First-principles data

HSE06 predicts that MgSiNSb [P3m1] (+2% uniaxial strain along [0001]) has a computed Eg of 0.67 eV.
HSE06 gives rutile (TiO₂) a computed Eg of 3.39 eV. In the lab, TiO2 (P42/mnm) shows a band gap of 3.0 eV (rutile, bulk).
HSE06 predicts that hexagonal ZnTe [P6₃mc, No. 186] has a computed Eg of 2.04 eV. When ZnTe (P63mc) is measured, the band gap is 2.3 eV (nanostructure, micro-photoluminescence of single nanowires at room temperature).
GW (G0W0@PBE) predicts that Al₂GaP₂As [P3m1, No. 156] ((10-10)-plane biaxial strain: -1.5%) has a computed Eg of 1.52 eV.
PBE gives HfNb4N5 [I4/mmm] (+0.75% uniaxial strain along [001]) a computed Eg of 0.00 eV.
HSE06@PBE gives Al2GaAs3 [I-4m2] a computed Eg of 2.02 eV.
PW91 gives hexagonal GaN (in the unit cell of AlN) a computed Eg of 2.51 eV. Experimentally, unstrained GaN (P63mc) has a band gap of 3.39 eV (300 K).
vdW-DF-cx predicts that HfCoNiSi₂ [I-4m2, No. 119] ((001)-plane biaxial strain: +2.4%) has a computed Eg of 0.00 eV.
SCAN predicts that ordered In₀.₇₅Al₀.₂₅N [R3m, No. 160] ((0001)-plane biaxial strain: +0.8%) has a computed Eg of 0.28 eV.
optB88-vdW predicts that SnGeHf2O8 [Cmm2] (at 8 GPa) has a computed Eg of 2.56 eV.
LAK predicts that tetragonal PbTiO₃ [P4mm, No. 99] ((100)-plane biaxial strain: +1.2%) has a computed Eg of 2.51 eV.
PBEsol predicts that Bi₂ScAlO₆ [P-6m2, No. 187] has a computed Eg of 1.15 eV.
LDA predicts that PdNi₃SiGe₃ [Pm, No. 6] (ε_[100] = +1.2%, uniaxial) has a computed Eg of 0.00 eV.
PBEsol gives Au₂O₃Br [R-3m, No. 166] a computed Eg of 0.00 eV.
r2SCAN gives TiNiGe₂ [Pmn2₁, No. 31] ((001)-plane biaxial strain: -1.5%) a computed Eg of 0.00 eV.
LDA predicts that MoGe [P213] has a computed Eg of 0.00 eV.
LDA gives Sc₂YN₃ [C2/m, No. 12] (in the unit cell of Sc₂InN₃) a computed Eg of 0.00 eV.
PBE gives CSi₃ [P-3m1, No. 164] a computed Eg of 0.00 eV.
GLLB-SC gives ordered Cd₀.₂₅Zn₀.₇₅S₀.₇₅Se₀.₂₅ [P3m1, No. 156] a computed Eg of 2.69 eV.
LDA predicts that Sr2Ag2CTe [P-6m2] has a computed Eg of 0.00 eV.
PBE0 gives Mn₂SeSO₈ [Amm2, No. 38] (AFM stacking of FM (100) layers) a computed Eg of 4.93 eV.
HSE06@PBE predicts that ordered ZnS₀.₅Se₀.₅ [P-4m2, No. 115] (P-4m2 configuration, 67% heteroatomic pairs) has a computed Eg of 2.73 eV.
MS2 predicts that RuRhAl₂ [Fm-3m, No. 225] (in the unit cell of RuCoAl₂) has a computed Eg of 0.00 eV.
HSE06@PBE predicts that quartz-type GaPO₄ ((0001)-plane biaxial strain: +1.2%) has a computed Eg of 6.76 eV. In experiments on unstrained GaPO4 (P3121), the band gap is 7.1 eV.